First-principles data

Q: What does BLYP give for hexagonal intermetallic Lu₅Sn₃ [#193]?
A: The formation energy is -0.5 eV per atom.

Q: What does PBE+U give for pyrophanite (manganese(II) titanate)?
A: The calculated band gap is 2.7 eV.

Q: What does rVV10 give for half-Heusler CoZrSb [#216]?
A: The lattice constant a is 6.147 Å.
Experimentally, it has a = 6.068 Å (MgAgAs type (half-Heusler)).

Q: What does MS2 give for B1 lithium fluoride?
A: The bulk modulus is 78 GPa.
In the lab, it shows a bulk modulus of 69.8 GPa (298 K, adiabatic).

Task: estimate the r²SCANh result for ScF3 [Pm-3m].
Answer: static dielectric constant 7

Task: estimate the BLYP result for hexagonal molybdenum germanide (Mo₅Ge₃) [#193].
Answer: lattice constant a 7.563 Å and lattice constant c 5.236 Å

Task: estimate the BEEF-vdW result for rock salt niobium mononitride.
Answer: isotropic shear modulus 123 GPa, isotropic Young's modulus 324 GPa, isotropic Poisson's ratio 0.320, elastic constant C11 655 GPa, elastic constant C12 123 GPa and elastic constant C13 123 GPa
When NbN (Fm-3m) is measured, the shear modulus is 165 GPa (Voigt average of elastic constants measured by neutron scattering), the Young's modulus is 360 GPa (cubic, 298 K), the Poisson's ratio is 0.26 (sound velocity), the C11 is 608 GPa (295 K, neutron scattering) and the C12 is 134 GPa (295 K, neutron scattering).

Task: estimate the PBE+D3 result for cadmium silicon phosphide chalcopyrite.
Answer: elastic constant C33 105 GPa, elastic constant C44 54.1 GPa and elastic constant C66 51.1 GPa

Q: What does vdW-DF2 give for tetragonal manganese silicide (Mn₁₅Si₂₆) [#122]?
A: The formation energy is 0.0 eV per atom.

Task: estimate the hybrid DFT (HSE06) result for tetragonal yttrium nickel borocarbide [#139].
Answer: volume 11 Å³ per atom

Q: What does DFT (r2SCAN) give for NaCl-type barium selenide?
A: The isotropic shear modulus is 22.9 GPa, the isotropic Young's modulus is 57.4 GPa, the isotropic Poisson's ratio is 0.253, the elastic constant C11 is 88.2 GPa, the elastic constant C12 is 14.0 GPa and the elastic constant C13 is 14.0 GPa.

Q: What does HSEsol give for tetragonal AuCsBr₃ perovskite [#139]?
A: The calculated least direct gap is 1.24 eV.
In the lab, it shows a band gap of 1.6 eV (optical measurement).